{"compound": "LaNi5H7", "space_group": "P63mc", "method": "r²SCAN", "remark": "the magnetic order is undecided", "net moment [μB per atom]": 0.0}
{"compound": "Na2HgF6", "space_group": "Pnnm", "system": "(110) surface", "method": "r²SCAN", "surface energy [J/m²]": 0.3}
{"compound": "alpha-Mg₃N₂", "method": "evGW0 from r2SCAN", "least direct gap by evGW0 [eV]": 3.44, "measured": "band gap 2.8 eV"}
{"compound": "SrCu₉Ge₄", "space_group": "#140", "method": "r²SCAN", "density [g/cm³]": 7.87, "energy above competing phases [meV/atom]": -24, "cohesive energy [eV/atom]": 3.91, "states at Fermi level [per eV per atom]": 0.18}